Within PET-OMat-S (machine-learned potential), IrErSi$_3$ (space group I4mm) is found to have a cell volume per atom of 17.1 Å³/atom.

ordered Ta$_{0.5}$Nb$_{0.5}$N (space group P-3m1) was studied in DFT-r2SCAN, where its cell volume per atom equals 10.8 Å³/atom.

ZnAgTe$_2$ (space group Aem2) was studied in DFT-PBEsol, where its cell volume per atom equals 28.8 Å³/atom.

Within DFT-HSE06, Mo$_{13}$Nb$_3$ (space group Amm2) (under an applied pressure of 20 GPa) is found to have a cell volume per atom of 14.8 Å³/atom.

Within AM05, Mo$_4$Hf$_5$ (space group P-3m1) is found to have a cell volume per atom of 18.2 Å³/atom.

Within DFT-PBEsol, Nb$_2$LiNaSe$_4$ (space group P-3m1) is found to have a cell volume per atom of 18.8 Å³/atom.

Within SevenNet-0 (machine-learned potential), Zr2PdMn3Al2 (space group P3m1) (+1.6% biaxial strain in the (10-10) plane) is found to have a cell volume per atom of 16.2 Å³/atom.

Sr2MnReO6 (space group Fm-3m) (at 4 GPa) was studied in MACE-MPA-0 (machine-learned potential), where its cell volume per atom equals 13.0 Å³/atom.

Within rev-vdW-DF2, Sb$_2$In$_2$Se$_3$Te$_3$ (space group R3m) is found to have a cell volume per atom of 29.0 Å³/atom.

ordered Sn$_{0.5}$Ge$_{0.125}$Si$_{0.375}$ (space group P3m1) (under an applied pressure of 1 GPa) was studied in PET-OMAD-S (machine-learned potential), where its cell volume per atom equals 26.5 Å³/atom.

Within DFT-r2SCAN, LiICl$_2$ (space group P6$_3$/mmc) is found to have a cell volume per atom of 27.0 Å³/atom.

Hf$_4$Y$_3$LaO$_{14}$ (space group R-3m) (-1% (0001) biaxial strain) was studied in DFT-HSE06, where its cell volume per atom equals 13.0 Å³/atom.

Within MS0, Cu$_2$MgI$_4$ (space group I-42m) is found to have a cell volume per atom of 32.5 Å³/atom.

Within DFT-r2SCAN, europium dicarbide (space group C2/c) is found to have a cell volume per atom of 17.0 Å³/atom.

Within SevenNet-0 (machine-learned potential), Pd5Ni4 (space group Immm) (-1% uniaxial strain along [100]) is found to have a cell volume per atom of 13.5 Å³/atom.

Nb4Ru4CN3 (space group Amm2) was studied in r2SCAN+rVV10, where its cell volume per atom equals 12.0 Å³/atom.

Within DFT (LDA), Ir3Zn4 (space group R-3m) is found to have a cell volume per atom of 14.4 Å³/atom.

NpSn3 (space group P4/mmm) (+1% biaxial strain in the (100) plane) was studied in DFT-r2SCAN, where its cell volume per atom equals 25.8 Å³/atom. In the lab, unstrained NpSn3 (Pm-3m) shows a volume of 24.77 Å³/atom (diffraction).

Within MACE-MPA-0 (machine-learned potential), Pt3AuZn4 (space group P4/mmm) (+1% uniaxial strain along [100]) is found to have a cell volume per atom of 15.0 Å³/atom.

RuCo$_2$IrSi$_4$ (space group Pmmm) was studied in DFT-PBEsol, where its cell volume per atom equals 11.8 Å³/atom.

Within DFT-PBEsol, Ti2FeIr2CoAl2 (space group P-4m2) is found to have a cell volume per atom of 13.1 Å³/atom.

Within PET-MAD-S 1.6 (machine-learned potential), Pb2HfSe4 (space group I4/mmm) is found to have a cell volume per atom of 29.0 Å³/atom.

NiAlGe (space group F-43m) was studied in WC, where its cell volume per atom equals 14.7 Å³/atom.

MgPd3Cu2 (space group P-3m1) (+3% biaxial strain in the (10-10) plane) was studied in DFT-PBEsol, where its cell volume per atom equals 14.1 Å³/atom.